DFT results

Formula; Symmetry; System; Functional; Computed maximum bandgap in the neighbourhood of the Fermi energy [eV]; Computed E_gap (HOMO-LUMO) [eV]; measured
tetragonal RbNaMg2P2; P4mm, No. 99; -; HSE; 1.913; 1.913; -
eulytite (bismuth orthosilicate); -; -; HSE; 5.374; 5.374; optical gap 4.35 eV (single crystal, transmission cut-off wavelength)
orthorhombic SrPtH4; Immm, No. 71; neutral Cu_i center, periodic cell with 36 atoms; HSE12s; 1.877; 0.000; -
Pb2Sn2HgS5; Cm; -; HSE; 1.046; 1.046; -